First-principles data

As measured, RuO4 (phase not stated) has a formation enthalpy of -239.3 kJ/mol. According to r²SCAN, cubic RuO₄ has an E_form of -0.68 eV atom⁻¹.
At the a fit to the RPA's screening (on r²SCAN's bands) level, NaAg4F5 (I4/m) shows a screening parameter μ of 1.40 Å⁻¹.
According to HSE, La2NBr2F (Ibam) has a calculated VBM–CBM gap of 3.87 eV.
Experimentally, KCuO (KAgO type, I-4m2) has a density of 3.27 g/cm³ (directly measured density). According to r²SCAN+rVV10, KCuO (I4/mmm) has a ρ of 3.43 g cm⁻³, an energy above the convex hull of competing phases of -58 meV/atom and a cohesive energy Ec of 3.73 eV atom⁻¹.
Experiment gives HgTe (F-43m) a volume of 33.85 Å³/atom (diffraction). According to r²SCAN, cinnabar-type HgTe has a mean atomic volume of 32.8 A^3/atom.
According to r²SCAN, CaCu5-type SrCu₅(101̄0) surface (P6/mmm) has a surface energy of 1.08 J m-2.
According to r²SCAN, neutral V_Tb in Tb₃Pt₄Si₄ (Immm) (Tb-rich) has a defect formation enthalpy ΔHf of 4.38 eV.
According to r²SCAN, the (001) surface of Pb2MgO3 (Pnma) has a VBM depth below vacuum of 4.75 eV.
At the HSEsol level, Bi2O2Se (I4/mmm) shows a calculated lowest direct bandgap of 2.26 eV and a ρ of 9.84 g cm⁻³.
According to r²SCAN, ZrNbN₂ (P4/mmm) has a rigidity modulus of 150 GPa and a Young's modulus (Y) of 383 GPa.
At the r²SCAN level, Cᵢ in ZrTa₂C (Cmmm) shows a binding energy of a single interstitial C atom of 1.06 eV, an excess volume of the cell with one added C atom over the pristine cell of 6.8 Å3 and a difference in total cell magnetic moment (with minus without one interstitial C atom) of 0.00 μB.
According to r²SCAN+U+rVV10, MgNi₂O₄ (I4₁/amd) has a rigidity modulus of 63 GPa and a Young's modulus (Y) of 169 GPa.
At the r²SCAN level, Tb₂CuGe₄O₁₂ (P1̄) (remark: 4f moments left out; the magnetic order is undecided) shows a largest site-resolved magnetic moment of 0.71 μB, a spontaneous magnetization of 0.00 T and a FM stabilisation energy against the most favourable competing order of 0.0 meV per magnetic atom.
At the r²SCAN level, the (103) surface of Co3Al2Si (P4/mmm) shows an electron work function of 4.84 eV.
According to optB86b-vdW, DyH₂I (R3̄m) has a mean atomic volume of 17.5 A^3/atom.
According to r²SCAN, La₂Ni₃Ge (P6̄m2) has an elongation of the Wulff shape of 1, a flatness of the equilibrium crystal shape of 1.11, a ⟨γ⟩_Wulff of 1.128 J m-2, an energy of formation of a 5 nm nanocrystal of -0.314 eV atom⁻¹ and a sphericity of the equilibrium crystal shape of 0.92.
At the r²SCAN level, In₆MoO₁₂ (R3̄) shows a static permittivity εs in the screened Coulomb potential of a point charge of 62.2.
According to r²SCAN, Sc₁₆Co₂₄Ir₇Ag (C2/m) has an E_form of -0.44 eV atom⁻¹.
According to r²SCAN, NaCuZnGa₃(010) surface (C2/m) has a non-dissociative NH₃ adsorption energy with the r2SCAN functional of -0.52 eV.
According to r²SCAN+rVV10, Ca₄NiGa₃ (Pmm2) has an E_form of -0.41 eV atom⁻¹.
According to r²SCAN+rVV10, In₂TeSe₂ (Cc) has a B0 of 28 GPa.
According to r²SCAN, the (110) surface of WGeAs (C2/m) has a surface energy of 1.56 J m-2.
According to G0W0 from r²SCAN, Na₃ErV₂O₈ (P2₁/c) (remark: 4f levels left out) has a calculated difference between the direct and fundamental G0W0 band gaps without excitonic effects of 0.05 eV.
At the r²SCAN level, TiAs₂(110) surface (Pnnm) shows an electron work function of 4.75 eV.